Computed values

B1 La1 Ni4 (space group No. 191), Ga dopant on a B site (Ga_B), 1 in 6 | HSE12s | density of states within about 0.4 eV of the Fermi energy: 0.343 states/eV per atom
delafossite AgInO2 (space group No. 166), Sb dopant on an Ag site (Sb_Ag), 1 in 7 | MS0 (remark: doubtful: it includes the strain energy of another functional's geometry) | substitutional energy: 0.5 eV
chalcopyrite ZnSnP2 (space group No. 122) | HSE06 | unit cell dimension a: 5.669 Å | unit-cell parameter c: 11.35 Å [lab value: a = 5.65, c = 11.3 Å]
As4 Rh6 Sc1 (space group No. 187), neutral Rh vacancy (V_Rh) (11-fold site), 33-atom cell, from the pure elements | optPBE-vdW (remark: doubtful: it includes the strain energy of another functional's geometry) | formation enthalpy: 0.4 eV